{"compound": "AgPbS3Sb", "space_group": "P2_1/c, #14", "method": "HSE", "computed direct gap Eg^dir [eV]": 1.93, "computed band gap including spin-orbit coupling [eV]": 1.62, "experiment": "band gap = 1.5 eV (freieslebenite)"}
{"compound": "K2MoO4", "space_group": "C2/m", "method": "HSE", "computed direct gap Eg^dir [eV]": 6.02}
{"compound": "Mo2O8RbSc", "space_group": "P-3m1, #164", "method": "HSE", "computed direct gap Eg^dir [eV]": 5.20}
{"compound": "Cu2SiSe3", "space_group": "Cc", "method": "HSE", "computed direct gap Eg^dir [eV]": 1.42}
{"compound": "BaGeO9Si3", "space_group": "P-6c2, #188", "method": "HSE", "computed direct gap Eg^dir [eV]": 6.22, "computed band gap including spin-orbit coupling [eV]": 6.00}
{"compound": "Al4CdSSb4", "space_group": "R3m, #160", "method": "HSE", "computed direct gap Eg^dir [eV]": 1.35}
{"compound": "Al8GeO14", "space_group": "Pmc2_1, #26", "method": "HSE", "computed direct gap Eg^dir [eV]": 3.87, "computed band gap including spin-orbit coupling [eV]": 3.87}
{"compound": "Au2O3", "space_group": "Fdd2, #43", "system": "without spin polarization", "method": "r2SCAN0", "computed direct gap Eg^dir [eV]": 3.97, "mass per unit volume [g/cc]": 11.36, "experiment": "Au2O3 (Fdd2): density = 10.61 g/cm³"}
{"compound": "Mg2Al2Se4S", "space_group": "P3m1", "method": "rev-vdW-DF2", "computed direct gap Eg^dir [eV]": 1.19}
{"compound": "Al4As4SeZn", "space_group": "R3m, #160", "method": "HSE", "computed direct gap Eg^dir [eV]": 2.44, "mass per unit volume [g/cc]": 3.98, "signed distance to the hull of all other phases (positive above) [meV atom⁻¹]": 5}
{"compound": "CsBiMo2O8", "space_group": "P2/c", "method": "HSE", "computed direct gap Eg^dir [eV]": 3.55}
{"compound": "O8P2SrVZn", "space_group": "P-1, #2", "method": "r2SCAN+U", "computed direct gap Eg^dir [eV]": 2.35, "computed band gap including spin-orbit coupling [eV]": 2.31}
{"compound": "Gd2TiO5", "space_group": "Pnma", "method": "HSE", "computed direct gap Eg^dir [eV]": 5.25, "computed band gap including spin-orbit coupling [eV]": 5.13}
{"compound": "F3In2", "space_group": "P2_1/c, #14", "method": "HSE", "computed direct gap Eg^dir [eV]": 2.24, "computed band gap including spin-orbit coupling [eV]": 2.15}
{"compound": "LuAlO3", "space_group": "Pnma", "method": "HSE", "computed direct gap Eg^dir [eV]": 7.74, "computed band gap including spin-orbit coupling [eV]": 7.70, "mass per unit volume [g/cc]": 8.36, "signed distance to the hull of all other phases (positive above) [meV atom⁻¹]": 15, "experiment": "density = 8.34 g/cm³ (perovskite, single crystal)"}
{"compound": "double perovskite CdO6Sr2W", "space_group": "P2_1/c, #14", "method": "HSE", "computed direct gap Eg^dir [eV]": 4.84, "mass per unit volume [g/cc]": 6.91, "signed distance to the hull of all other phases (positive above) [meV atom⁻¹]": -18}
{"compound": "CaO6RuSrY", "space_group": "P2_1, #4", "method": "HSE", "computed direct gap Eg^dir [eV]": 2.65}
{"compound": "CdSSeZn", "space_group": "R3m, #160", "method": "HSE06+D3", "computed direct gap Eg^dir [eV]": 2.29, "mass per unit volume [g/cc]": 5.15, "signed distance to the hull of all other phases (positive above) [meV atom⁻¹]": 34, "experiment": "Cd0.5Zn0.5S0.5Se0.5 (wurtzite, P63mc): band gap = 2.43 eV (film, 300 K, optical transmission)"}
{"compound": "LaS6Sc3", "space_group": "P2_1/m, #11", "method": "HSE", "computed direct gap Eg^dir [eV]": 1.42}
{"compound": "LSO (Lu2O5Si)", "method": "HSE", "computed direct gap Eg^dir [eV]": 6.25, "computed band gap including spin-orbit coupling [eV]": 6.24, "experiment": "optical gap = 6.6 eV (8 K)"}
{"compound": "Mg4Nb6O19", "space_group": "I23, #197", "method": "HSE", "computed direct gap Eg^dir [eV]": 3.84}
{"compound": "ScCrVSe4", "space_group": "Cm", "method": "HSE", "computed direct gap Eg^dir [eV]": 1.48}
{"compound": "K2O4U", "space_group": "I4/mmm, #139", "method": "HSE", "computed direct gap Eg^dir [eV]": 4.09}
{"compound": "Cs2O12TeW3", "space_group": "P6_3, #173", "method": "r2SCAN+rVV10", "computed direct gap Eg^dir [eV]": 3.17}
{"compound": "Ba3Lu2O6", "space_group": "I4/mmm, #139", "method": "r2SCANh", "computed direct gap Eg^dir [eV]": 3.64, "computed band gap including spin-orbit coupling [eV]": 3.55, "mass per unit volume [g/cc]": 7.22, "signed distance to the hull of all other phases (positive above) [meV atom⁻¹]": 20}
{"compound": "Ga2K2O7Sb2", "space_group": "P-3m1, #164", "method": "r²SCAN", "computed direct gap Eg^dir [eV]": 3.88}
{"compound": "O4SnZn2", "space_group": "P4_122, #91", "method": "HSE", "computed direct gap Eg^dir [eV]": 3.30}
{"compound": "La2AlVO6", "space_group": "P21/c", "method": "r2SCAN+U", "computed direct gap Eg^dir [eV]": 1.29}
{"compound": "Bi4CaO9", "space_group": "P2/c, #13", "method": "HSE", "computed direct gap Eg^dir [eV]": 2.38, "computed band gap including spin-orbit coupling [eV]": 2.10}
{"compound": "AgCd2InS4", "space_group": "I-42m, #121", "method": "HSE", "computed direct gap Eg^dir [eV]": 1.76}
{"compound": "Zn2PBr", "space_group": "I-42d", "method": "HSE", "computed direct gap Eg^dir [eV]": 2.79, "mass per unit volume [g/cc]": 4.18, "signed distance to the hull of all other phases (positive above) [meV atom⁻¹]": 4}
{"compound": "Ca4S3Te", "space_group": "Pm-3m, #221", "method": "HSE", "computed direct gap Eg^dir [eV]": 3.03, "computed band gap including spin-orbit coupling [eV]": 2.87, "mass per unit volume [g/cc]": 3.11, "signed distance to the hull of all other phases (positive above) [meV atom⁻¹]": 99}